First-principles data

Q: What does HSE06+BSE give for SiC2N4 [Pn-3m]?
A: The binding energy of the lowest zero-momentum exciton is 2.045 eV, the optical gap (lowest bright exciton) is 4.236 eV and the n at 589 nm including e–h interaction is 1.736.

Task: estimate the HSE06+BSE result for AsN9 [R-3] (on the lattice of SbN9).
Answer: binding energy of the lowest zero-momentum exciton 2.263 eV and optical gap (lowest bright exciton) 3.499 eV

Task: estimate the HSE06+BSE result for PbH3F2NOS [P-1] (under 0.5 GPa pressure).
Answer: binding energy of the lowest zero-momentum exciton 1.625 eV, optical gap (lowest bright exciton) 4.101 eV and n at 589 nm including e–h interaction 1.826

Q: What does HSE06+BSE give for tetragonal SiS2 (+3.6% shear, axes [110] and [001])?
A: The binding energy of the lowest zero-momentum exciton is 0.334 eV, the optical gap (lowest bright exciton) is 4.066 eV and the n at 589 nm including e–h interaction is 2.488.

Q: What does HSE06+BSE give for XeF4 [I4/m] (+1.5% shear strain between [001] and [110])?
A: The binding energy of the lowest zero-momentum exciton is 3.496 eV and the optical gap (lowest bright exciton) is 3.581 eV.

Q: What does G0W0+BSE give for alpha-N [Pa-3] (initialized in the P213 phase)?
A: The binding energy of the lowest zero-momentum exciton is 6.432 eV, the optical gap (lowest bright exciton) is 12.25 eV and the n at 589 nm including e–h interaction is 1.294.
Experimentally, N2 (Pa-3) has a refractive index of 1.21 (film, at 632.8 nm, 20 K, double-laser interferometry during growth).

Q: What does HSE06+BSE give for Sr3Al3Si2SbO14 [P321] (-1.5% (0001) biaxial strain)?
A: The binding energy of the lowest zero-momentum exciton is 1.066 eV, the optical gap (lowest bright exciton) is 5.094 eV and the n at 589 nm including e–h interaction is 1.797.

Q: What does HSE06+BSE give for KGaC2O6 [R-3]?
A: The binding energy of the lowest zero-momentum exciton is 2.773 eV, the optical gap (lowest bright exciton) is 5.009 eV, the strong-absorption onset (α = 10 μm⁻¹) is 5.480 eV, the spectral reflectance at 589 nm is 7.012 % and the n at 589 nm is 1.720.

Task: estimate the HSE06+BSE result for C4H3N3 [Pc] (+1.5% strain applied along the [001] axis).
Answer: binding energy of the lowest zero-momentum exciton 2.319 eV, optical gap (lowest bright exciton) 3.774 eV and n at 589 nm including e–h interaction 1.859

Task: estimate the HSE06+BSE result for Sr2AgO2Cl [R-3m].
Answer: binding energy of the lowest zero-momentum exciton 1.272 eV, optical gap (lowest bright exciton) 3.647 eV, strong-absorption onset (α = 10 μm⁻¹) 3.690 eV, spectral reflectance at 589 nm 11.78 % and n at 589 nm 2.045

Task: estimate the G0W0+BSE result for Li3SbO4 [I4/mmm].
Answer: binding energy of the lowest zero-momentum exciton 0.670 eV, optical gap (lowest bright exciton) 3.905 eV and n at 589 nm including e–h interaction 1.950

Task: estimate the HSE06+BSE result for C4H10 [P21/c] (under 2 GPa pressure).
Answer: binding energy of the lowest zero-momentum exciton 1.710 eV, optical gap (lowest bright exciton) 7.795 eV and n at 589 nm including e–h interaction 1.682

Task: estimate the HSE06+BSE result for Li2N2C2SO [Pm].
Answer: binding energy of the lowest zero-momentum exciton 2.599 eV, optical gap (lowest bright exciton) 4.439 eV and n at 589 nm including e–h interaction 1.830

Q: What does G0W0+BSE give for Sc3Ga3WO12 [R3] (on the lattice of Sc3In3WO12)?
A: The binding energy of the lowest zero-momentum exciton is 0.807 eV, the optical gap (lowest bright exciton) is 4.478 eV and the n at 589 nm including e–h interaction is 2.245.

Q: What does HSE06+BSE give for C10H16O5 [P1] (under 2 GPa pressure)?
A: The binding energy of the lowest zero-momentum exciton is 1.516 eV, the optical gap (lowest bright exciton) is 6.061 eV and the n at 589 nm including e–h interaction is 1.680.

Q: What does G0W0+BSE give for Ca2HfTiO6 [I4/m] (at 3 GPa)?
A: The binding energy of the lowest zero-momentum exciton is 0.521 eV, the optical gap (lowest bright exciton) is 4.586 eV and the n at 589 nm including e–h interaction is 2.237.

Q: What does G0W0+BSE give for MgLa2HfO6 [R-3] (at the lattice parameters of MgLa2GeO6) (remark: doubtful)?
A: The binding energy of the lowest zero-momentum exciton is 0.606 eV, the optical gap (lowest bright exciton) is 6.525 eV and the n at 589 nm including e–h interaction is 2.113.

Task: estimate the HSE06+BSE result for Al3InS4F4 [P3m1].
Answer: binding energy of the lowest zero-momentum exciton 0.617 eV, optical gap (lowest bright exciton) 4.305 eV and n at 589 nm including e–h interaction 2.081

Task: estimate the HSE06+BSE result for CCl2F2 [Fdd2] (under 3 GPa pressure).
Answer: binding energy of the lowest zero-momentum exciton 2.964 eV and n at 589 nm including e–h interaction 1.691

Q: What does G0W0+BSE give for La2TaNbO8 [P2] (+2.25% shear, axes [100] and [010]) (remark: doubtful)?
A: The binding energy of the lowest zero-momentum exciton is 0.941 eV and the n at 589 nm including e–h interaction is 2.170.

Q: What does HSE06+BSE give for C2H9N4O4As [Cc] (under 1 GPa pressure)?
A: The binding energy of the lowest zero-momentum exciton is 2.413 eV, the optical gap (lowest bright exciton) is 4.931 eV and the n at 589 nm including e–h interaction is 1.787.

Q: What does HSE06+BSE give for Ge2H6O2Se [Cmcm]?
A: The binding energy of the lowest zero-momentum exciton is 1.131 eV, the optical gap (lowest bright exciton) is 2.752 eV and the n at 589 nm including e–h interaction is 2.109.

Task: estimate the HSE06+BSE result for CS2 [P42/mnm].
Answer: binding energy of the lowest zero-momentum exciton 2.849 eV and optical gap (lowest bright exciton) 3.379 eV

Q: What does HSE06+BSE give for Mg8TiSi3O16 [Pm]?
A: The binding energy of the lowest zero-momentum exciton is 2.126 eV, the spectral reflectance at 589 nm is 7.746 % and the n at 589 nm is 1.771.

Task: estimate the HSE06+BSE result for Mg2AlBiO6 [R3] (+0.8% (0001) biaxial strain).
Answer: binding energy of the lowest zero-momentum exciton 0.539 eV and n at 589 nm including e–h interaction 2.216

Task: estimate the HSE06+BSE result for ZrO2 [I41/amd] (at the lattice parameters of PbO2).
Answer: binding energy of the lowest zero-momentum exciton 0.650 eV, optical gap (lowest bright exciton) 4.623 eV and n at 589 nm including e–h interaction 2.124
When unstrained ZrO2 (phase not stated) is measured, the refractive index is 2.05.

Task: estimate the G0W0+BSE result for LiN3 [R-3m].
Answer: binding energy of the lowest zero-momentum exciton 3.259 eV and n at 589 nm including e–h interaction 1.692

Q: What does HSE06+BSE give for Ba3WO6 [Fm-3m]?
A: The binding energy of the lowest zero-momentum exciton is 0.973 eV, the optical gap (lowest bright exciton) is 3.517 eV and the n at 589 nm including e–h interaction is 2.159.

Q: What does HSE06+BSE give for Li2O [Pnma] (-3% (100) biaxial strain)?
A: The binding energy of the lowest zero-momentum exciton is 1.139 eV, the optical gap (lowest bright exciton) is 7.006 eV and the n at 589 nm including e–h interaction is 1.853.
In the lab, unstrained Li2O (Fm-3m) shows a refractive index of 1.644 (at 589 nm, handbook value).

Task: estimate the HSE06+BSE result for Cs2ScI5 [P4/mmm].
Answer: binding energy of the lowest zero-momentum exciton 1.201 eV and optical gap (lowest bright exciton) 2.203 eV

Task: estimate the HSE06+BSE result for KTlInF7 [Amm2].
Answer: binding energy of the lowest zero-momentum exciton 0.994 eV, optical gap (lowest bright exciton) 3.662 eV and n at 589 nm including e–h interaction 1.639

Task: estimate the HSE06+BSE result for Mg3MoN4 [C2/m].
Answer: binding energy of the lowest zero-momentum exciton 0.705 eV, optical gap (lowest bright exciton) 2.932 eV and n at 589 nm including e–h interaction 2.519